PdNiP [P-62m, hexagonal]; r2SCAN; density of electronic states g(E) within roughly 0.2 eV on either side of the Fermi level: 0.588 states/eV per atom
Rb2Ca2SbBi [P4mm, tetragonal], +3% strain along [100], no Poisson relaxation; r2SCAN+D4; energy difference ΔE with respect to the unstrained lattice: 4.462 meV per atom; σ_uniaxial (tensile > 0): 1.127 GPa
Pb2MgSnTe4 [P2/m, monoclinic]; HLE17 (remark: doubtful); average electron effective mass: 0.26 m0
B4P2AsSb [R3m, rhombohedral]; OFR2; E_form: -0.07 eV per atom
powellite (calcium molybdate), biaxially strained by +2% in the (110) plane; r2SCAN; average volume per atom: 13.3 Å³/atom; vs measured: unstrained CaMoO4 (I41/a): volume = 12.98 Å³/atom (diffraction)
GeSi11 [Pmm2, orthorhombic]; GFN1-xTB (tight binding); bulk modulus B: 83 GPa
InGa3Al2Sb6 [Cm, monoclinic]; PET-OMAD-S (machine-learned potential); E_form: -0.11 eV per atom
CaPtSiGe2 [I4mm], +2.4% biaxial strain in the (110) plane, other dimensions held; PET-OMat-S (machine-learned potential) (remark: without LO-TO splitting); highest-frequency Γ mode without LO–TO splitting: 342 cm^-1
Ti2MoZn3 [P4/mmm, tetragonal]; r2SCAN+SOC; E_form: -0.11 eV per atom
ordered Mg0.5Zn0.5SnSe2 [P-42m, tetragonal]; HSE06; calculated direct band gap: 1.216 eV; harmonic average of the effective mass of holes over crystal directions: 0.435 m0
ZrSn2O6 [P-31m]; r2SCAN; average electron effective mass: 0.40 m0
CsRbS [P4_2/mmc, tetragonal]; PET-OMAD-S (machine-learned potential); lowest zone-center optical phonon frequency (negative if imaginary): 32.79 cm^-1
NaLi2AuI4 [I-42m, tetragonal], in the NaLi2AgI4 lattice; DD-RSH-CAM; calculated band gap Eg: 4.76 eV
CsKWO2F4 [Cm, monoclinic]; optB88-vdW; E_form: -2.84 eV per atom
ordered In0.2Ga0.8P [R3m, rhombohedral], in the InGa4As5 lattice; HSE06; calculated band gap Eg: 1.29 eV
cubic mercury telluride [F-43m, cubic], -1.5% uniaxial deformation along [110]; TM; average volume per atom: 34.7 Å³/atom; vs measured: unstrained HgTe (F-43m): volume = 33.85 Å³/atom (diffraction)
Cd3SSeTe [P3m1, trigonal]; PET-OMat-S (machine-learned potential); E_form: -0.40 eV per atom
Mg2Al2S3Te2 [P-3m1, trigonal]; optB86b-vdW; lowest zone-center optical phonon frequency (negative if imaginary): 31.72 cm^-1
K2AcLaTe4 [P2/m, monoclinic]; PBEsol; transverse elastic wave velocity in the polycrystal: 1.708 km/s; Debye temperature derived from elastic moduli: 166.8 K
BaGeF6 [Fm-3m]; PET-MAD-S 1.6 (machine-learned potential); E_form: -3.31 eV per atom
AuCu3Hg4 [P4/mmm, tetragonal]; LDA (remark: doubtful: it includes the strain energy of another functional's geometry); E_form: 0.13 eV per atom
lithium potassium sulfate (KLiSO4) [F-43m, cubic]; HSE06; average volume per atom: 16.0 Å³/atom; vs measured: KLiSO4 (P63): volume = 14.12 Å³/atom (diffraction)
BaCdOSe [P6_3mc, hexagonal], biaxially strained by +1.5% in the (0001) plane; DD-PBE0; calculated direct band gap: 2.849 eV
CaMgAgAlS4 [I-4, tetragonal]; GW (G₀W₀@r2SCAN); calculated band gap Eg: 3.74 eV
BaCdSnO4 [Pmc2_1, orthorhombic]; vdW-DF3-opt2; energy relative to the composition-weighted average of Ba2SnO4 and Cd2SnO4 in their Pbam forms: 22.43 meV per atom
GePtO4 [I4_1md, tetragonal]; PBEsol; calculated direct band gap: 0.891 eV
Pd4AuCu [P4/mmm, tetragonal]; PBEsol (remark: without LO-TO splitting); highest-frequency Γ mode without LO–TO splitting: 237 cm^-1
Pb7Ge9 [P3m1, trigonal], in the Sn7Ge9 lattice; PET-OMAD-S (machine-learned potential) (remark: without LO-TO splitting); highest-frequency Γ mode without LO–TO splitting: 260 cm^-1
cubic boron nitride, -1% uniaxial deformation along [001]; r2SCAN+D3(BJ); energy difference ΔE with respect to the unstrained lattice: 1.401 meV per atom; σ_uniaxial (tensile > 0): -7.668 GPa
Hg3Be5S5Se3 [P3m1]; r2SCAN; average volume per atom: 19.3 Å³/atom
SrAs2Se4 [P1]; DD-RSH-CAM; calculated band gap Eg: 1.85 eV
InP3Sb4 [Cm, monoclinic], in the InB3Sb4 lattice; LDA; density of electronic states g(E) within roughly 0.2 eV on either side of the Fermi level: 0.455 states/eV per atom